Simulation summary

ilmenite-type manganese metagermanate by r²SCAN+U → volume 10.5 Å³ per atom; vs experiment: MnGeO3 (Pbca): volume = 12.07 Å³/atom (diffraction)
Sc4SbS3 in Cmmm by r2SCAN meta-GGA → volume 19.6 Å³ per atom